Simulation summary

[PET-MAD-S 1.6+D3(BJ) (machine-learned potential)] Al5GaP6 (P3m1): ΔHf = -0.68 eV per atom
[PET-MAD-S 1.6 (machine-learned potential)] Sn3Si5Ge8 (Pmm2): ΔHf = 0.06 eV per atom
[PET-OMAD-S (machine-learned potential)] WTa5C6 (Cmmm), [001] axis strained uniaxially by -1.5%: atomic volume = 10.7 Å³ per atom
[PET-OMat-S (machine-learned potential)] TaNbCo6Al4 (Pmm2): lowest q = 0 optical phonon frequency ν_opt (minus sign if imaginary) = 110.3 cm⁻¹
[DFT (r2SCAN)] CuPt-ordered InGaSb2 (R3m), +1% uniaxial strain along [11-20] (remark: doubtful: it includes the strain energy of another functional's geometry): E_strain = 0.017 meV per atom
[rev-vdW-DF2] MoSSe (P63mc), (0001) plane strained biaxially by +0.8% (remark: without LO-TO splitting): top zone-centre optical mode = 424 cm⁻¹; vs expt.: MoSSe (Janus 2H-type monolayer, P3m1): highest zone-centre phonon = 441 cm⁻¹ (monolayer, 298 K, Raman)
[PET-OMAD-S (machine-learned potential)] Cu4NaSe3 (P4/mmm) (remark: without LO-TO splitting): top zone-centre optical mode = 199 cm⁻¹
[DFT (LDA)] Sc2GaAlO6 (P-6m2), at 12 GPa: directionally averaged hole effective mass (harmonic mean) = 1.066 m_0
[TPSS] MgZn2In2O6 (R3m), +2.4% biaxial strain in the (0001) plane (remark: doubtful): directionally averaged hole effective mass (harmonic mean) = 2.786 m_0
[PET-MAD-S 1.6 (machine-learned potential)] VZrSiGe (Pmm2), at 7.5 gigapascals: atomic volume = 15.5 Å³ per atom
[DFT (PBE)] FeCaOS (Cmcm) (remark: doubtful): spin polarisation near the Fermi level = -91.91 %, maximum atom-resolved spin moment = 3.028 μ_B
[vdW-DF-C09] NbTaN2 (P-6m2): density of states within about 0.2 eV of the Fermi energy = 0.072 states/eV per atom
[DFT (PBEsol)] ZnSn4Se5 (I4/mmm), at 3 gigapascals: relative change in volume ΔV/V0 = -5.276 %
[optB88-vdW] SrPd2Ge2 (I4/mmm), on the lattice of SrNi2Ge2: density of states within about 0.2 eV of the Fermi energy = 0.602 states/eV per atom
[DFT (PBEsol)] BiAuSe2 (P3m1): ΔHf = 0.02 eV per atom
[DFT (PBE)] Mo3Hf3C2N4 (P-3m1) (remark: doubtful: it includes the strain energy of another functional's geometry): ΔHf = -0.46 eV per atom